{"formula": "IrSi", "sg": "P2₁3, cubic", "case": "+1% uniaxial strain along [001]", "xc": "GGA-PBEsol", "remark": "without LO-TO splitting", "highest optical phonon frequency at Γ [cm^-1]": 361}
{"formula": "HfPtS4", "sg": "P2/m", "xc": "PBE+D3(BJ)", "remark": "without LO-TO splitting", "highest optical phonon frequency at Γ [cm^-1]": 347}
{"formula": "AgSbS₂", "sg": "R3m, rhombohedral", "xc": "GGA-PBEsol", "remark": "without LO-TO splitting", "highest optical phonon frequency at Γ [cm^-1]": 324}
{"formula": "NiO", "sg": "P42/mmc", "measured": "NiO (R-3m): highest zone-centre phonon 398.6 cm⁻¹ (295 K, infrared reflectivity)", "xc": "GGA-PBEsol", "remark": "without LO-TO splitting", "highest optical phonon frequency at Γ [cm^-1]": 672}
{"formula": "NaNbS₂", "sg": "P6₃/mmc, hexagonal", "case": "-2.25% biaxial strain in the (0001) plane", "xc": "PET-MAD-S 1.6 (machine-learned potential)", "remark": "without LO-TO splitting", "highest optical phonon frequency at Γ [cm^-1]": 410}
{"formula": "CuAu-ordered Ga₀.₅In₀.₅Sb", "case": "at 1.5 GPa", "xc": "GGA-PBEsol", "remark": "without LO-TO splitting", "highest optical phonon frequency at Γ [cm^-1]": 210}
{"formula": "In₂GaAlSe₆", "sg": "P-6m2, hexagonal", "xc": "GGA-PBE", "remark": "without LO-TO splitting", "highest optical phonon frequency at Γ [cm^-1]": 331}
{"formula": "HgO", "sg": "P3221", "case": "+1.5% uniaxial strain along [1-100]", "xc": "r²SCAN+D3(BJ)-ATM", "remark": "without LO-TO splitting", "highest optical phonon frequency at Γ [cm^-1]": 594}
{"formula": "SnPtS₄", "sg": "P2/m, monoclinic", "case": "at 1 GPa", "xc": "PBE+D3(BJ)", "remark": "without LO-TO splitting", "highest optical phonon frequency at Γ [cm^-1]": 336}
{"formula": "TiS2", "sg": "P-3m1", "case": "+3% biaxial strain in the (0001) plane", "xc": "PBE+D3(BJ)", "remark": "without LO-TO splitting", "highest optical phonon frequency at Γ [cm^-1]": 354}
{"formula": "Y₂ScInN₄", "sg": "R-3m, rhombohedral", "xc": "GGA-PBEsol", "remark": "without LO-TO splitting", "highest optical phonon frequency at Γ [cm^-1]": 578}
{"formula": "Heusler TiFe₂Sn", "sg": "Fm-3m, cubic", "case": "-1.5% biaxial strain in the (001) plane, other dimensions held", "xc": "GGA-PBEsol", "remark": "without LO-TO splitting", "highest optical phonon frequency at Γ [cm^-1]": 290}